formula & symmetry & system & functional & remark & result & observed \\
\hline
TaVN2 & P-6m2, hexagonal & - & PET-OMAD-S (machine-learned potential) & - & bulk elastic modulus 311 GPa & - \\
lead dibromide & Fm-3m, cubic & - & PBEsol & - & Voigt–Reuss–Hill shear modulus 10.37 GPa; E_VRH 28.47 GPa; elastic tensor component C11 67.53 GPa; elastic tensor component C12 22.34 GPa; elastic tensor component C44 5.78 GPa & - \\
alpha-scandium & - & 4.5 GPa & r2SCAN & - & density of states within about 0.2 eV of the Fermi energy 1.788 states/eV per atom; average v_F 2.548 10⁵ m/s; Drude ħω_p (rms average over x, y and z) 4.051 eV; intraband plasma energy for polarisation parallel to the basal plane 3.268 eV; ω_p ∥ c 5.279 eV; direction-averaged resistivity scaling figure of merit (ρ_0λ) 8.703 10⁻¹⁶ Ω m² & - \\
calcite-type lutetium orthoborate & - & - & PBEsol & - & ρ_calc 6.908 g/cm3; mean nearest-neighbour distance 1.553 Å; a 4.921 Å; c-axis length 16.08 Å; average of the 6 shortest interatomic distances from the Lu site 2.230 Å & a = 4.913, c = 16.214 Å (calcite type); LuBO3 (phase not stated): density 6.9 g/cm³ \\
CdPb3F8 & Pm-3m & - & PBE & - & longitudinal wave velocity of the polycrystalline aggregate 3.724 km s⁻¹; polycrystalline transverse sound velocity 1.717 km s⁻¹; Θ_D (elastic) 225.0 K & - \\
tetragonal calcium dicarbide & - & - & r2SCAN & - & volume per atom 16 Å³/atom & CaC2 (P-1): volume 16.32 Å³/atom (diffraction) \\
W3Mo & P42/mmc, tetragonal & - & RPBE & - & density of states within about 0.2 eV of the Fermi energy 0.410 states/eV per atom & - \\
HfRh3 & Pm-3m, cubic & under biaxial strain of -3.6% in the (001) plane & MACE-MPA-0 (machine-learned potential) & - & energy difference ΔE with respect to the unstrained lattice 38.16 meV per atom; direction-averaged in-plane stress σ_ip (positive for tension) -11.84 GPa & - \\
hexagonal lanthanum oxysulphide & P-3m1, trigonal & +4.5% (0001) biaxial strain, out-of-plane dimension fixed & r2SCAN & - & harmonic mean of the directional hole effective masses 1.906 m_e; energy difference ΔE with respect to the unstrained lattice 51.78 meV per atom; direction-averaged in-plane stress σ_ip (positive for tension) 8.393 GPa & - \\
CaPb3Te4 & Pm-3m, cubic & - & PW91 & - & average electron effective mass 0.14 m_e & - \\
MgZnSSe & P3m1 & at 3 GPa & LDA & - & average electron effective mass 0.17 m_e & - \\
RuCu & P-6m2, hexagonal & - & PBEsol & - & electron-phonon resistivity at 300 K 14 μΩ-cm & - \\
alpha-lithium metaaluminate & - & under uniaxial strain of -1.5% in the [0001] direction & PBEsol & - & lowest q = 0 optical phonon frequency ν_opt (minus sign if imaginary) 268.4 cm⁻¹; directionally averaged lattice thermal conductivity κ_L at room temperature 24.77 W m-1 K-1; lattice thermal conductivity κ_⊥ (normal to c) at room temperature 31.75 W m-1 K-1; lattice thermal conductivity κ_L along c at room temperature 10.82 W m-1 K-1; isotropic average of the lattice thermal conductivity tensor at room temperature in the absence of isotopic disorder 25.86 W m-1 K-1 & unstrained LiAlO2 (P41212): thermal conductivity 13.5 W/(m K) (300 K, experimental value quoted from Ortiz et al.) \\
AgSn3 & P-3m1, trigonal & - & PBEsol & without LO-TO splitting & ω_max(Γ) 124 cm⁻¹ & - \\
β1-trinickel silicide & - & +1.6% axial strain along [111] at fixed cross-section & PBEsol & - & lowest q = 0 optical phonon frequency ν_opt (minus sign if imaginary) 197.2 cm⁻¹ & - \\
NaTaP2 & R-3m & - & SevenNet-l3i5 (machine-learned potential) & without LO-TO splitting & ω_max(Γ) 332 cm⁻¹ & - \\